Crystal, Space group, measured, Functional, Remark, Result
C15 ZrCo2, Fd-3m, -, revPBE, -, magnetic moment per atom 0.36 μB per atom
B2 HfRh, -, "formation enthalpy = -191.6 kJ/mol, or -0.9929 eV/atom (experimental value quoted from Topor and Kleppa)", "r2SCAN, corrected for spin-orbit coupling", -, E_f -0.88 eV per atom
argyrodite-type Ag8SiS6, #33, volume = 19.59 Å³/atom (diffraction), optB86b-vdW, it relaxed far from the starting structure, mean atomic volume 19.5 Å^3/atom
santarosaite (copper(II) metaborate), -, -, HSE06+D3, -, E_f -2.06 eV per atom
dicobalt boride (Co2B), #140, volume = 8.85 Å³/atom (diffraction), PBE, -, mean atomic volume 8.7 Å^3/atom
Sn4As3, R-3m, -, optB86b-vdW, -, E_f -0.10 eV per atom
gallium mononitride (GaN), -, "bulk modulus = 210 GPa (wurtzite, Brillouin scattering)", revTPSS, -, B0 183 GPa
caesium antimony bromide (Cs3Sb2Br9), #164, volume = 37.80 Å³/atom (diffraction), B3LYP, -, mean atomic volume 43.3 Å^3/atom